Simulation summary

At the rev-vdW-DF2 level, (S6)(NH3) in P1, no. 1 shows a formation energy of -0.08 eV/atom. According to r2SCAN+U, AlCrO3 in R3c, no. 161 has a net magnetic moment of 0.60 μB/atom. Measurements on Cu3PS4 (Pmn21) find a volume of 17.52 Å³/atom (diffraction). At the HSE06 level, enargite-type copper thiophosphate shows a volume of 17.6 Å³/atom. According to r²SCAN, BaLa2U2O10 in R-3m has a density of 7.95 g/cm³, an energy above competing phases of 30 meV/atom and a cohesive energy of 6.83 eV/atom.